DFT results

monoclinic Al₃As₂Sb (Cm, No. 8), +2% biaxial strain in the (001) plane; DFT (PBEsol); calculated band gap Eg: 1.02 eV
orthorhombic MnHgF₃ (Cmcm, No. 63); r2SCAN meta-GGA; total magnetic moment per atom: 0.87 μB/atom
tetragonal InPS₄ (I4̄, No. 82), +1.5% biaxial strain in the (100) plane; GLLB-SC; calculated band gap Eg: 4.09 eV [lab value: unstrained InPS4 (I-4): band gap = 3.44 eV]
tetragonal TiO₂ (P4₂/nmc, No. 137), at 7.5 GPa; DFT (PBEsol); average volume per atom: 9.3 Å³ per atom [lab value: TiO2 (P42/mnm) at ambient pressure: volume = 10.41 Å³/atom (diffraction)]